DFT-r2SCAN predicts that the (1 0 1) surface plane of K$_{2}$VO$_{2}$F$_{3}$ in Pnma (outermost layer 2 O, subsurface K, from the bulk band edges) has a conduction band minimum below the vacuum level of 3.1 eV.
DFT-r2SCAN gives the (11$\bar{2}$0) surface plane of BaGe$_{7}$P$_{12}$ in R$\bar{3}$ (outermost layer P, subsurface P and BaGe, from the bulk band edges) a conduction band minimum below the vacuum level of 3.6 eV.
DFT-HSE06 gives the (1 0 0) surface plane of altaite (PbTe) (outermost layer PbTe, subsurface PbTe, from the bulk band edges) a conduction band minimum below the vacuum level of 3.7 eV. Experiment gives PbTe (Fm-3m) an electron affinity of 4.6 eV (photoemission).
DFT-r2SCAN gives the (310) surface of In4Sn3O12 in P1 (ending in InO3 over In3Sn2O6, from the bulk band edges) a conduction band minimum below the vacuum level of 5.2 eV.
DFT-HSE06 gives the (101) face of Ca1 F8 Li1 U1 in I-4 (terminated by F over F and F, from the bulk band edges) a conduction band minimum below the vacuum level of 6.1 eV.
DFT-r2SCAN gives the (0 1 0) surface plane of V$_{2}$Te$_{2}$O$_{9}$ in Fdd2 (outermost layer O, subsurface O and V, from the bulk band edges) a conduction band minimum below the vacuum level of 6.2 eV.
r²SCAN+rVV10 gives the (010) surface of Bi(HSeO3)(SeO3) in Cmc21 (ending in O over H, from the bulk band edges) a conduction band minimum below the vacuum level of 3.0 eV.
DFT-r2SCAN gives the (010) surface of MgP4 in P21/c (ending in P over P, from the bulk band edges) a conduction band minimum below the vacuum level of 4.4 eV.
DFT-HSE06 gives the (0 0 1) surface plane of α-Hf$_{2}$O(PO$_{4}$)$_{2}$ (outermost layer HfO$_{3}$, subsurface OP, from the bulk band edges) a conduction band minimum below the vacuum level of 0.7 eV.
DFT-HSE06 gives the (10$\bar{1}$1) surface plane of NaHoSe$_{2}$ in R$\bar{3}$m (outermost layer half a layer of Na, subsurface Se, from the bulk band edges) (remark: 4f levels left out) a conduction band minimum below the vacuum level of 2.8 eV.
DFT-r2SCAN predicts that the (01-18) surface of CuPt-ordered InGaP2 in R3m (ending in P over InGaP, from the bulk band edges) has a conduction band minimum below the vacuum level of 4.3 eV.
r²SCAN+U predicts that a LaCrO3(121) slab in Pnma (4 O termination above O, from the bulk band edges) has a conduction band minimum below the vacuum level of 2.6 eV.